compound; space group; case; functional; remark; maximum site-projected spin moment [μ_B]; lab value
TiBa3O5; I4/mcm, No. 140; neutral vacant titanium site (Va_Ti), 36 atoms per supercell; LDA; doubtful; 0.608; -
CuCs2F6; Fm-3m, No. 225; -; PBE; -; 0.487; -
Mo2S3Te; P3m1; neutral Mo-on-Te antisite, 24-atom cell; HSEsol; -; 1.779; -
Ba2MnSnO6; P-3m1; -; AM05+U; -; 3.155; -
Zr4Co4BiSb3; P-43m; neutral Zr-on-Co antisite, 24-atom cell; PBE; -; 1.163; -
rutile HfO2; -; carbon on the oxygen site (C_O), substituted fraction x = 1/16; PBEsol; doubtful; 0.457; -
TaCrN2; Cm, No. 8; -; HSE06; not the ground state; 2.706; -
TaVO4; I41md, No. 109; -; SCAN; -; 1.801; -
MnMgTe2; P3m1, No. 156; -; PBEsol; -; 4.316; -
CoScLiH5; P4/nmm, No. 129; titanium on the scandium site (Ti_Sc), substituted fraction x = 1/4; r²SCAN; -; 0.199; -
(001)-oriented MnKS2 surface; C2/c, No. 15; film 12.2 angstroms in thickness; PBE; -; 2.903; -
NbFeO4; Cmmm, No. 65; -; PBE; -; 3.906; -
Fe2O3; R-3c; (0001) surface, 8.9 Å film; PBE; -; 3.261; -
CrSr2O4Cl; Pbcm, No. 57; -; r²SCAN+rVV10; -; 0.744; -
tolbachite (CuCl2); -; nanosheet, 1-layer-thick film; LDA+U; -; 0.549; -
NbTa3N4O4; Cm, No. 8; molybdenum on the tantalum site (Mo_Ta) (site 1 of 3), substituted fraction x = 1/12; r²SCAN+rVV10; doubtful: differences from other cells or methods may come from unequal k-meshes, smearings or other settings; 0.425; -
CrCsS2; R-3m, No. 166; -; HSE06; -; 2.956; -
NbTaAl2O8; Pnc2, No. 30; tungsten on the tantalum site (W_Ta), substituted fraction x = 1/4; r²SCAN; doubtful: differences from other cells or methods may come from unequal k-meshes, smearings or other settings; 0.396; -
hexagonal perovskite NiRbCl3; -; -; PBE; -; 1.479; ordered moment = 1.3 μB (for Ni, at a low temperature, by neutron scattering)
Ge3Si3N8; P-6, No. 174; neutral vacant germanium site (Va_Ge), 28 atoms per supercell; r²SCAN; doubtful; 0.636; -
RuLaBa2O6; R-3, No. 148; iridium on the ruthenium site (Ir_Ru), 25% Ir doping; PBE; -; 1.864; -
Ca3BN3; P4/mmm, No. 123; neutral vacant calcium site (Va_Ca) (6-fold site), 28 atoms per supercell; r²SCAN; -; 0.354; -
WTiS2Te2; P-6m2; -; HSE06; -; 0.342; -
RuCo; P4/mmm, No. 123; -; r²SCAN+rVV10; doubtful; 1.300; -
Pb2FeTaO6; Fm-3m; -; TPSS; not the ground state; 4.045; Pb2FeTaO6 (alloy, R3m): ordered moment = 3.08 μB (for Fe, 10 K, neutron powder diffraction)
K2ReI3Cl3; Fmm2; -; r²SCAN; -; 2.521; -
CrF3; R-3c, No. 167; -; mBJ; -; 2.767; ordered moment = 3 μB (rhombohedral VF3 type, for Cr, neutron diffraction)
Bi2MnSe2Te2; R-3m, No. 166; -; LDA; -; 4.655; -
Ni23B6; Fm-3m, No. 225; platinum on the nickel site (Pt_Ni) (next to 4 Ni), substituted fraction x = 1/23; optB88-vdW; -; 0.407; -
VLi6Br8; Fm-3m, No. 225; -; PBEsol; -; 2.499; -
MoPO5; P4/n; neutral Mo vacancy, 28-atom cell; PBEsol; doubtful; 1.332; -
MnCrAl2O4Cl4; Fmm2; sheet, 2 layers; vdW-DF-cx; -; 3.720; -